DFT results

flat-constrained layered hexagonal Al$_{0.75}$Sc$_{0.25}$N with 4.17% P substitution on the anion sublattice (fully relaxed Al$_{36}$Sc$_{12}$P$_2$N$_{46}$ supercell, one special quasi-random structure) was studied in DFT-LDA (remark: not checked against measurements), where its a-axis lattice constant equals 3.400 Å and its c equals 4.280 Å.
layered hexagonal (held flat) GaN with Sr on 4.17% of the cation sites and Zr on 4.17% of the cation sites (stress-free, one quasi-random Ga44Sr2Zr2N48 cell) was studied in r²SCAN (remark: not checked against measurements), where its a-axis lattice constant equals 3.360 Å and its c equals 4.776 Å.
planar-constrained hexagonal h-AlN with 8.33% of the cations replaced by Y (in-plane cell vectors of the wurtzite phase's (0001) plane scaled by -1% biaxial strain, one special quasi-random Al$_{44}$Y$_4$N$_{48}$ cell) was studied in GGA-PBEsol (remark: not checked against measurements), where its a-axis lattice constant equals 3.142 Å and its c equals 4.566 Å.
sphalerite-type GaN with Li and P occupying 12.5% and 12.5% of the cation sublattice, respectively (fully relaxed Ga$_{36}$Li$_6$P$_6$N$_{48}$ supercell, one special quasi-random structure) was studied in DFT-LDA (remark: not checked against measurements), where its a-axis lattice constant equals 4.401 Å.
Within GGA-PBEsol, layered hexagonal GaN alloyed with Sr and Sn (4.17% and 4.17% of the cation sublattice, respectively), flat layers imposed (fully relaxed Ga$_{44}$Sr$_2$Sn$_2$N$_{48}$ supercell, one special quasi-random structure) (remark: not checked against measurements) is found to have an a-axis lattice constant of 3.363 Å and a c of 4.745 Å.
Within r²SCAN, CuZn (Pm-3m) is found to have a cell parameter a of 2.919 Å. As measured, it has a = 2.948 Å (β, CsCl type).
layered hexagonal AlN alloyed with Sr and Ti (12.5% and 12.5% of the cation sublattice, respectively), flat layers imposed (fully relaxed Al$_{36}$Sr$_6$Ti$_6$N$_{48}$ supercell, one special quasi-random structure) was studied in DFT-LDA (remark: not checked against measurements), where its a-axis lattice constant equals 3.459 Å and its c equals 4.182 Å.
Within GGA-PBEsol, rocksalt-structured ZnO with 16.7% of its cation sites taken by Na and 16.7% by Y (fully relaxed Zn$_{32}$Na$_8$Y$_8$O$_{48}$ supercell, one special quasi-random structure) (remark: not checked against measurements) is found to have an a-axis lattice constant of 4.442 Å.
Within r2SCAN+rVV10, sphalerite-type AlN with Zn and Ge occupying 12.5% and 12.5% of the cation sublattice, respectively (fully relaxed Al$_{36}$Zn$_6$Ge$_6$N$_{48}$ supercell, one special quasi-random structure) (remark: not checked against measurements) is found to have an a-axis lattice constant of 4.397 Å.
sphalerite-type GaN with Li and Ti occupying 12.5% and 25% of the cation sublattice, respectively (fully relaxed Ga$_{30}$Ti$_{12}$Li$_6$N$_{48}$ supercell, one special quasi-random structure) was studied in DFT-LDA (remark: not checked against measurements), where its a-axis lattice constant equals 4.483 Å.
zinc blende AlN with In on 4.17% of the cation sites and La on 4.17% of the cation sites (stress-free, one quasi-random Al44In2La2N48 cell) was studied in DFT-LDA (remark: not checked against measurements), where its a-axis lattice constant equals 4.413 Å.
Within r2SCAN+rVV10, rock salt Al0.67Sc0.33N with P on 2.08% of the anion sites (fully relaxed Al$_{32}$Sc$_{16}$PN$_{47}$ supercell, one special quasi-random structure) (remark: not checked against measurements) is found to have an a-axis lattice constant of 4.238 Å.
Within DFT-LDA, a superlattice built from repeated rutile TiO$_2$/GeO$_2$ (101) bilayers (stacking: 2/2 cation planes, applied stress: none, space group: P21/c, reference axes: ideal rutile cell) (remark: not checked against measurements) is found to have an a-axis lattice constant of 4.463 Å, a cell parameter along the b axis of 4.458 Å, a lattice constant c of 2.909 Å, a formula-unit volume of 28.95 Å3 and a maximum absolute deviation of the lattice angles α, β, γ from 90° of 0.2 degrees.
Within GGA-PBEsol, Sc/P co-substituted anatase TiO$_2$ with 1 Sc and 1 P on the Ti sublattice per 16 f.u. (lowest-energy config. found, stress σ = 0, s.g. P1, ideal anatase axes a ≤ b) (remark: not checked against measurements) is found to have an a-axis lattice constant of 3.706 Å, a cell parameter along the b axis of 3.826 Å, a lattice constant c of 9.708 Å, a formula-unit volume of 34.42 Å3 and a maximum absolute deviation of the lattice angles α, β, γ from 90° of 0.1 degrees.
Within GGA-PBEsol, sphalerite-type Zn$_{0.67}$Mg$_{0.33}$O with In occupying 8.33% of the cation sublattice and compensating vacancies occupying 4.17% of it (fully relaxed Zn$_{26}$Mg$_{16}$In$_4$O$_{48}$ supercell, one special quasi-random structure) (remark: not checked against measurements) is found to have an a-axis lattice constant of 4.596 Å.
Within GGA-PBEsol, rock salt Zn0.67Mg0.33O with Si on 2.08% of the cation sites and compensating vacancies on 2.08% of the cation sites (stress-free, one quasi-random Zn30Mg16SiO48 cell) (remark: not checked against measurements) is found to have an a-axis lattice constant of 4.240 Å.
rocksalt-structured Al$_{0.67}$Sc$_{0.33}$N with 8.33% of its cation sites taken by Ca and 8.33% by Ti (fully relaxed Al$_{24}$Sc$_{16}$Ti$_4$Ca$_4$N$_{48}$ supercell, one special quasi-random structure) was studied in GGA-PBEsol (remark: not checked against measurements), where its a-axis lattice constant equals 4.298 Å.
perovskite BaTiO3 with 2 Na for Ba and 2 Ta for Ti in 8 formula units (one quasi-random cell, stress-free, space group Cm, pseudocubic axes a ≤ b ≤ c) was studied in r2SCAN+rVV10 (remark: not checked against measurements), where its a-axis lattice constant equals 3.980 Å, its cell parameter along the b axis equals 3.980 Å, its lattice constant c equals 4.018 Å, its formula-unit volume equals 63.65 Å3, its average cation–anion–cation bond angle between linked octahedra equals 173.4 degrees and its maximum absolute deviation of the lattice angles α, β, γ from 90° equals 0.2 degrees.
rocksalt-structured AlN with 12.5% of its cation sites taken by Ga and 12.5% by Y (fully relaxed Al$_{36}$Ga$_6$Y$_6$N$_{48}$ supercell, one special quasi-random structure) was studied in r²SCAN (remark: not checked against measurements), where its a-axis lattice constant equals 4.207 Å.
CaAu$_2$ (#74) was studied in GGA-PBEsol, where its cell parameter a equals 4.5742 Å, its unit-cell edge length b equals 6.985 Å and its lattice constant c equals 8.1621 Å. Experiment gives CaAu2 (Imma) a = 4.6, b = 7.085, c = 8.055 Å (diffraction, on the paper's own axes).
layered hexagonal GaN alloyed with Zn and Si (8.33% and 8.33% of the cation sublattice, respectively), flat layers imposed (in-plane cell vectors of the wurtzite phase's (0001) plane scaled by 0% biaxial strain, one special quasi-random Ga$_{40}$Zn$_4$Si$_4$N$_{48}$ cell) was studied in r2SCAN+rVV10 (remark: not checked against measurements), where its a-axis lattice constant equals 3.162 Å and its c equals 5.000 Å.
Hf/C co-substituted wurtzite Al$_{0.67}$Sc$_{0.33}$N (8.33% of cation sites Hf, 8.33% of anion sites C) (fully relaxed Al$_{28}$Sc$_{16}$Hf$_4$C$_4$N$_{44}$ supercell, one special quasi-random structure) was studied in r2SCAN+rVV10 (remark: not checked against measurements), where its a-axis lattice constant equals 3.339 Å and its c equals 4.925 Å.
Within GGA-PBEsol, rutile TiO$_2$ codoped with 1 Er_Ti and 1 Ta_Ti per 16 f.u. (lowest-energy config. found, stress = 0, SG Cm, ideal rutile axes, a ≤ b) (remark: not checked against measurements; the rutile cell can't hold a distortion that may lower it) is found to have an a-axis lattice constant of 4.630 Å, a cell parameter along the b axis of 4.630 Å, a lattice constant c of 2.984 Å, a formula-unit volume of 31.99 Å3 and a maximum absolute deviation of the lattice angles α, β, γ from 90° of 0.4 degrees.
Within DFT-LDA, perovskite BaTiO$_3$ with 4 K for Ba and 4 Ta for Ti per 8 formula units (monoclinic Cc, single special quasirandom structure at zero stress, pseudocubic axes a ≤ b ≤ c) (remark: not checked against measurements) is found to have an a-axis lattice constant of 3.952 Å, a cell parameter along the b axis of 3.968 Å, a lattice constant c of 3.968 Å, a formula-unit volume of 62.21 Å3, an average cation–anion–cation bond angle between linked octahedra of 175.8 degrees and a maximum absolute deviation of the lattice angles α, β, γ from 90° of 0.1 degrees.
rocksalt-structured ZnO with 25% of its cation sites taken by Li and 25% by In (fully relaxed Zn$_{24}$Li$_{12}$In$_{12}$O$_{48}$ supercell, one special quasi-random structure) was studied in DFT-LDA (remark: not checked against measurements), where its a-axis lattice constant equals 4.294 Å.
rocksalt-structured GaN with 8.33% of its cation sites taken by Zn and 8.33% by Sn (fully relaxed Ga$_{40}$Zn$_4$Sn$_4$N$_{48}$ supercell, one special quasi-random structure) was studied in r2SCAN+rVV10 (remark: not checked against measurements), where its a-axis lattice constant equals 4.255 Å.
Within HSE, wurtzite GaN with Ca on 8.33% of the cation sites and Nb on 4.17% of the cation sites (stress-free, one quasi-random Ga42Ca4Nb2N48 cell) (remark: not checked against measurements) is found to have an a-axis lattice constant of 3.248 Å and a c of 5.226 Å.
layered hexagonal (held flat) GaN with Ca on 16.7% of the cation sites and Ti on 16.7% of the cation sites (clamped to the wurtzite phase's (0001) plane at 0% biaxial strain, one quasi-random Ga32Ca8Ti8N48 cell) was studied in GGA-PBEsol (remark: not checked against measurements), where its a-axis lattice constant equals 3.300 Å and its c equals 4.890 Å.
Within r2SCAN+rVV10, rock salt ZnO with Zr on 2.08% of the cation sites and compensating vacancies on 2.08% of the cation sites (stress-free, one quasi-random Zn46ZrO48 cell) (remark: not checked against measurements) is found to have an a-axis lattice constant of 4.261 Å.
Within DFT-LDA, layered hexagonal (held flat) ZnO with Ga on 12.5% of the cation sites and compensating vacancies on 6.25% of the cation sites (stress-free, one quasi-random Zn39Ga6O48 cell) is found to have an a-axis lattice constant of 3.360 Å and a c of 4.401 Å.
Within DFT-LDA, sphalerite-type ZnS with Ca occupying 4.17% of the cation sublattice (fully relaxed Zn$_{46}$Ca$_2$S$_{48}$ supercell, one special quasi-random structure) (remark: not checked against measurements) is found to have an a-axis lattice constant of 5.331 Å.
layered hexagonal AlN alloyed with Ca and Ti (16.7% and 16.7% of the cation sublattice, respectively), flat layers imposed (in-plane cell vectors of the wurtzite phase's (0001) plane scaled by +1% biaxial strain, one special quasi-random Al$_{32}$Ca$_8$Ti$_8$N$_{48}$ cell) was studied in r2SCAN+rVV10 (remark: not checked against measurements), where its a-axis lattice constant equals 3.282 Å and its c equals 4.497 Å.